Computed values

alpha-Zn3P2 (#137) was studied in r²SCAN, where its formation enthalpy equals -0.27 eV per atom. Experiment gives it a formation enthalpy of -165.3 kJ/mol (298 K). AlGe8Sb (Imm2) was studied in r2SCAN+rVV10, where its formation enthalpy equals 0.00 eV per atom. Th3As4 (#220) (temperature: 600, bands: hse06, carriers: electrons, doping: 19) was studied in AMSET without the carriers' screening of phonons (r2SCAN's bands fitted to HSE06's, with spin-orbit coupling), where its μn at 600 K from AMSET equals 104 cm²/(V s), its electron drift mobility along the second-best axis at T = 600 K from AMSET equals 104 cm²/(V s), its ratio of POP to total scattering rate for electrons in the pristine crystal at T = 600 K equals 98 %, its polar optical phonon scattering rate of electrons in the pure crystal at 600 K equals 47.2 per ps, its μe (n = 10¹⁹ cm⁻³, 600 K, AMSET) equals 95 cm²/(V s) and its σ (AMSET, ne = 10¹⁹ cm⁻³, T = 600 K) equals 153 S/cm. Within Boltzmann equation in the hybrid HSE06, AlGe (#61) (temperature: 300) is found to have a mean relative phonon linewidth at 300 K (HSE06) of 1.7 % and a coherence fraction κC/κL at 300 K (HSE06, BTE) of 2.54 %. Within HSE06, of the electrons alone, at long wavelengths, SbBO3 (#7) is found to have an optical birefringence of 0.264 and a RI of 1.714. Within r2SCAN+rVV10, 1T-HfSe2 (P-3m1) is found to have a density ρ of 7.38 g/cm3, an energy relative to the most stable decomposition products of -212 meV per atom and a cohesive energy of 5.58 eV per atom. When it is measured, the density is 7.46 g/cm³. GaIn2SiS3 (#164) was studied in HSE06+D3, where its theoretical energy gap equals 1.51 eV. Within r²SCAN, Ir2Bi2O7 (#74) is found to have a theoretical energy gap of 0.00 eV. Experimentally, Ir2Bi2O7 (Fd-3m) has a band gap of 0 eV (a metal, no gap). Within r²SCAN, the HBO2 (0 0 1) surface (#4) is found to have a surface energy per unit area of 0.32 J/m2. Within r²SCAN, ZrSc3N4 (#221) is found to have a density ρ of 5.09 g/cm3, an energy relative to the most stable decomposition products of -5 meV per atom, a cohesive energy of 6.77 eV per atom and a DOS at the Fermi level of 0.13 per eV per atom. PbO2 (Fm-3m) was studied in r²SCAN, where its V/N equals 12.6 Å³ per atom. In the lab, PbO2 (P42/mnm) shows a volume of 13.87 Å³/atom (diffraction). Pt8Si3B (Cm) was studied in r²SCAN, where its net magnetization equals 0.00 μ_B/atom.